Calculated properties

SrNbWO6 (Pmn2_1) / r2SCAN meta-GGA / volume: 13.2 Å³/atom
SrTi3O4 (Ama2) / r2SCAN+U / volume: 13.0 Å³/atom
(210) Mo2MnB2 surface (P4/mbm) / r2SCAN+rVV10 / surface energy: 3.59 J/m2
Mn3FeS4 (Pmn2_1) / r2SCAN meta-GGA / energy of formation: -0.95 eV/atom
BaCrO3 (P4/mbm) / r2SCAN meta-GGA / shear modulus: 118 GPa / Young's modulus: 287 GPa
Mn3WN4 (I-42m) / r2SCAN meta-GGA / net moment: 0.00 μB/atom
IrSbTe (P213) / r2SCAN meta-GGA / density: 10.95 g/cm³ / energy above competing phases: -89 meV/atom / cohesive energy: 4.45 eV/atom; vs lab value: density = 11.2 g/cm³ (pyrite type, 298 K, ordered, X-ray density)
BiMnSiO5 (C2/c) / HSE06 hybrid DFT / largest atomic moment: 3.24 μB / magnetisation: 0.00 T / lead of parallel spins over the best other order: -4 meV per magnetic atom
CeAgSe2 (I4_1md) / r2SCAN meta-GGA (remark: not an altermagnet, but too close in energy to one to be ranked) / spin polarisation of a current along its best direction: 0.00 % / largest altermagnetic splitting: 0.00 eV / mean altermagnetic splitting: 0.000 eV
Zn2MnWS6 (P1) / r2SCAN+rVV10 / energy of formation: -0.83 eV/atom
BiCu3O4 (Pmmn) / r2SCAN+rVV10 / density: 7.56 g/cm³ / energy above competing phases: 95 meV/atom / cohesive energy: 4.13 eV/atom
Ti2NiB3 (Cmcm), (190) surface, no spin / r2SCAN meta-GGA / work function: 4.44 eV
Sr2CrRuO6 (P4/mcc) / r2SCAN+U / volume: 11.8 Å³/atom
MgSc2S4 (Cmcm) / HSE06 hybrid DFT / calculated band gap: 1.71 eV; vs lab value: MgSc2S4 (Fd-3m): band gap = 3.0 eV (powder, 300 K, optical)
CrPoBr (P2_1/m) / r2SCAN meta-GGA / magnetisation μ0M in r2SCAN: 0.00 T
SrCaCoN2 (C2/m), (20-1) surface / r2SCAN meta-GGA / ionization energy: 1.41 eV
Sb2Se3 (C2/m) / r2SCAN+rVV10 / energy of formation: -0.27 eV/atom; vs lab value: Sb2Se3 (Pnma): formation enthalpy = -127.9 kJ/mol (powder, 298.15 K, direct-synthesis block calorimetry)
ZrNbMn3Al (P6_3mc), double counting: fixed, bands: r2scan, kelvin: 600 / r2SCAN+DMFT at 600 K with a fixed double counting / magnetic ions' share of the states at the poorer edge of the gap by DMFT, taken as 0 if there is no gap or a wide band sets it: 0.00 %
Ru2O3(SO4) (P-1) / r2SCAN+rVV10 / density: 5.03 g/cm³ / cohesive energy: 4.84 eV/atom
Mg3IrO5 (Pmmm) / r2SCAN meta-GGA / calculated band gap: 0.00 eV
MnFe2O4 (P-3m1) / r2SCAN+U+rVV10 / density: 4.81 g/cm³; vs lab value: MnFe2O4 (spinel, Fd-3m): density = 4.87 g/cm³ (X-ray density)
Ti3O5 (Cc) / r2SCAN+U / bulk modulus: 193 GPa
Ba2NiAs2 (C2/c) / r2SCAN meta-GGA / density: 5.65 g/cm³ / energy above competing phases: 65 meV/atom / cohesive energy: 3.90 eV/atom / states at Fermi level: 0.31 per eV per atom
Ni2SiTe4 (R3m) / r2SCAN+rVV10 / volume: 22.3 Å³/atom
hexagonal LiI / HSE06 hybrid DFT / calculated band gap: 5.41 eV; vs lab value: LiI (P63mc): optical gap = 6.12 eV (film, exciton spectrum)
Co3Cd3In4 (R-3m) / r2SCAN meta-GGA (remark: the magnetic order is undecided) / net moment: 0.48 μB/atom
Ta4W (I4/m) / r2SCAN meta-GGA / volume: 17.6 Å³/atom
Li3Tc4ON7 (P6_3mc) / r2SCANh / energy of formation: -0.57 eV/atom
Sr3BiN (P63/mmc) / HSE06 with spin-orbit coupling / calculated band gap: 0.68 eV; vs lab value: Sr3BiN (Pm-3m): band gap = 0.89 eV (powder, diffuse reflectance)
ZrMo2O5 (Cmcm) / r2SCAN meta-GGA / density: 5.88 g/cm³ / energy above competing phases: 214 meV/atom / cohesive energy: 6.27 eV/atom
V(AsO4)F (P4_1) / r2SCAN+U+rVV10 (remark: the magnetic order is undecided) / largest atomic moment: 0.79 μB / magnetisation: 0.00 T / lead of parallel spins over the best other order: 0.0 meV per magnetic atom
NbC (P63/mmc), no spin / r2SCAN meta-GGA / bulk modulus: 305 GPa; vs lab value: NbC (Fm-3m): bulk modulus = 300 GPa (ultrasonic)